When orthorhombic K<sub>3</sub>NiSn<sub>4</sub> in Pmmn is calculated with PBE, the formation energy is -0.19 eV per atom.

We ran PET-MAD-S 1.6+D3(BJ) (machine-learned potential) on trigonal GaAl<sub>2</sub>NP<sub>2</sub> in P3m1 and found that its lowest optical phonon at the zone centre (negative if imaginary) is 92.05 cm⁻¹.

When cubic LiMn<sub>4</sub>Fe<sub>3</sub>O<sub>12</sub> in Im-3 is calculated with PBE+U, the magnetic moment is 0.05 μB per atom.

When rhombohedral Cs<sub>4</sub>MnNi<sub>3</sub>F<sub>12</sub> in R-3m is calculated with PET-OMat-S (machine-learned potential), the lowest optical phonon at the zone centre (negative if imaginary) is 59.12 cm⁻¹.

When orthorhombic ScPb<sub>2</sub>TaO<sub>6</sub> in Pmm2 (ordered, space group Pmm2, 67% unlike pairs) is calculated with MACE-MPA-0 (machine-learned potential), the highest zone-centre vibration of the computed cell is 786.6 cm⁻¹ and the energy relative to the Amm2 order is -3.064 meV/atom.

We ran GFN1-xTB (tight binding) on wurtzite GaN in P63mc (-1% biaxial strain in the (0001) plane) and found that its volume is 12.8 Å³ per atom. When unstrained GaN (P63mc) is measured, the volume is 11.52 Å³/atom (diffraction).

When MnVSi2 in P21 (-2.4% uniaxial strain along [010]) is calculated with PBEsol, the longest distance from Si to its first shell of neighbours is 2.927 Å and the mean transverse strain is 0.641 %.

When VNCl in Cmmm (at 2 GPa) is calculated with LDA, the calculated band gap is 0.00 eV.

When tetragonal RbCuTe in P4/nmm is calculated with r2SCAN+D3(BJ), the lowest optical phonon at the zone centre (negative if imaginary) is -64.36 cm⁻¹.

We ran PET-MAD-S 1.6 (machine-learned potential) on Al3As2Sb in Cm and found that its volume is 25.0 Å³ per atom.

We ran SevenNet-l3i5 (machine-learned potential) on tetragonal CsLaIrO<sub>4</sub> in I4mm (remark: without LO-TO splitting) and found that its highest zone-center phonon is 554 cm⁻¹.

We ran r2SCAN on Cu3In4 in I4/mmm (+1.5% biaxial strain in the (100) plane) and found that its density of states within about 0.2 eV of the Fermi level is 0.354 states/eV per atom, its energy relative to the unstrained cell is 2.137 meV/atom and its mean in-plane stress, positive in tension is 1.104 GPa.

When MgCdTe2 in R3m is calculated with vdW-DF-C09, the formation energy is -0.53 eV per atom.

We ran LDA on rhombohedral yttrium chromite in R-3c (under biaxial strain of -1.5% in the (0001) plane, other dimensions fixed) and found that its largest spin moment on one atom is 2.429 μB. Experimentally, unstrained YCrO3 (Pnma) has an ordered moment of 2.96 μB (for Cr, 4.2 K).

When trigonal Cd<sub>2</sub>SSe in P3m1 is calculated with PBE0, the calculated smallest direct gap is 2.298 eV.

We ran PBE on Pb2HfTiO6 in P4mm (remark: doubtful: it includes the strain energy of another functional's geometry) and found that its formation energy is -2.38 eV per atom.

We ran PBE on alpha-HMnO<sub>2</sub> (remark: doubtful: the cell's symmetry or starting geometry may have kept it from a lower structure) and found that its density is 4.261 g/cm³, its mean distance to the nearest neighbour is 1.380 Å, its lattice constant a is 9.628 Å, its lattice constant b is 3.164 Å, its lattice constant c is 4.501 Å and its mean distance from the Mn site to its 6 nearest neighbours is 2.036 Å. When HMnO2 (Pnma) is measured, the density is 4.2 g/cm³ (groutite, given as specific gravity) and a = 10.667, b = 2.871, c = 4.554 Å (diffraction, on the paper's own axes).

When tetragonal Si<sub>2</sub>CGe in P-4m2 (-1% equibiaxial strain in (001)) is calculated with GFN1-xTB (tight binding), the density of states within about 0.2 eV of the Fermi level is 0.122 states/eV per atom, the energy relative to the unstrained cell is 2.251 meV/atom and the mean in-plane stress, positive in tension is -2.092 GPa.

When rhombohedral MgZnO<sub>2</sub> in R-3m is calculated with PBEsol (remark: doubtful: it includes the strain energy of another functional's geometry), the formation energy is -2.05 eV per atom.

When InAlP2 in P-4m2 (+1% uniaxial strain along [001]) is calculated with r2SCAN, the calculated band gap is 1.87 eV. Experiment gives Al0.5In0.5P (alloy, F-43m) a smallest direct gap of 2.69 eV (film, 5 K).

When trigonal GeSi<sub>2</sub> in P-3m1 (under biaxial strain of +3.6% in the (0001) plane, other dimensions fixed) is calculated with GFN1-xTB (tight binding) (remark: without LO-TO splitting), the highest zone-center phonon is 381 cm⁻¹.

We ran r2SCAN on orthorhombic LuAP in Imma and found that its electron effective mass is 0.68 electron masses.

When monoclinic PbSi<sub>3</sub>Ge<sub>4</sub> in Cm is calculated with r2SCAN, the formation energy is 0.16 eV per atom.

When a 2D form of WSeTe is calculated with HSEsol, the calculated band gap is 1.97 eV.

We ran PBEsol on cubic PtNiAuZn in F-43m and found that its mean Fermi velocity is 4.632 10⁵ m/s.

When orthorhombic SnF<sub>2</sub>Br<sub>2</sub> in Cmmm is calculated with PET-OMAD-S+D3(BJ) (machine-learned potential), the volume is 26.6 Å³ per atom.

We ran LDA on monoclinic La<sub>2</sub>LuAlO<sub>6</sub> in C2/m (-1.6% [001] uniaxial strain) and found that its hole mass (harmonic mean over directions) is 1.387 m_e, its energy relative to the unstrained cell is 2.750 meV/atom and its uniaxial stress, positive in tension is -4.302 GPa.

We ran rigid-ion Morse (force field) on TiO2 in P3221 and found that its lowest optical phonon at the zone centre (negative if imaginary) is 24.80 cm⁻¹.

We ran PBEsol on TiAl in P-6m2 (+3% biaxial strain in the (0001) plane) and found that its density of states within about 0.2 eV of the Fermi level is 1.369 states/eV per atom, its mean Fermi velocity is 2.835 10⁵ m/s and its mean in-plane stress, positive in tension is 5.196 GPa.

We ran PET-OMAD-S+D3(BJ) (machine-learned potential) on monoclinic HfSnS<sub>2</sub>Se<sub>2</sub> in Pm (-1% [001] uniaxial strain) and found that its energy relative to the unstrained cell is 0.674 meV/atom and its uniaxial stress, positive in tension is -0.967 GPa.

When Ti8C5 in R-3m (+1% biaxial strain in the (0001) plane) is calculated with GFN1-xTB (tight binding), the energy relative to the unstrained cell is 2.693 meV/atom and the mean in-plane stress, positive in tension is 3.407 GPa.

When monoclinic YGa<sub>5</sub>N<sub>6</sub> in P2/m is calculated with LAK, the hole mass (harmonic mean over directions) is 0.738 m_e.